Simulation summary

compound; symmetry; theory; remark; result; lab value
CoYZn4; F-43m, cubic; HSE06; -; calculated band gap E_g 0.00 eV; -
CInZr6; R-3, rhombohedral; r²SCAN; -; "minimum Zr–C interatomic distance 2.27 angstrom; minimum Zr–In interatomic distance 3.19 angstrom"; -
VRu2Ir; Amm2; r²SCAN; -; "saturation magnetization 0.063 T; P(E_F) 2 %"; -
MgRhZr2; P4mm, tetragonal; r²SCAN; metallic, and in good metals electrons carry most of the heat; "electronic heat conductivity λ_e at 300 K by the Wiedemann–Franz–Lorenz law 38 W/mK; Pugh's ratio B/G 1.77; longitudinal acoustic velocity 5.10 km/s; transverse sound velocity 2.90 km/s; Debye velocity 3.22 km/s; Debye temperature (Θ_D) 355 K; minimum lattice thermal conductivity κ_min 0.83 W/mK"; -
Rb3Be2F8; R-3m; r²SCAN; -; "saturation magnetization 0.057 T; P(E_F) -100 %"; -
AgCs3O8P2; C2/m, monoclinic; r2SCAN shifted to the HSE06 gap; -; "refractive index at 589 nm in a direction 49° from the a axis 1.76; refractive index n for 589 nm light polarised at 41° to the c axis 1.71; RI at 589 nm (along b) 3.58"; -
Sc4In3Si; Pmm2; r²SCAN; -; "electric field gradient V_zz at Si -1.36 ×10²¹ V/m²; silicon electric field gradient (EFG) asymmetry parameter 0.83"; -
Bi4PtRh; P21/c, monoclinic; r2SCAN+rVV10; -; ρλ figure of merit along the worst transport axis 21.0 ×10⁻¹⁶ Ω m²; -
Ga2La3Ni3; Cmcm, orthorhombic; r²SCAN; -; "number of electrons in occupied 4s states per Ga atom 1.2; barycentre of the filled part of the Ga 4s band referenced to the Fermi energy -6.52 eV; number of electrons in occupied 4p states per Ga atom 2.2; barycentre of the filled part of the Ga 4p band referenced to the Fermi energy -2.49 eV"; -
C6H4IN3; P21/c, monoclinic; r2SCAN+rVV10; -; V/N 11.7 Å^3/atom; volume = 12.13 Å³/atom (120 K, diffraction)
CoLa6Pt2Rh; R3, rhombohedral; r²SCAN; -; crystal density 7.70 g/cm^3; -
La4NNi2; C2/m, monoclinic; r²SCAN; -; "shear elastic modulus 18.1 GPa; elastic modulus (E) 48.6 GPa; Poisson's coefficient ν 0.34; crystal density 6.94 g/cm^3; modulus of hydrostatic compression 50.1 GPa; universal anisotropy index A^U 0.58"; -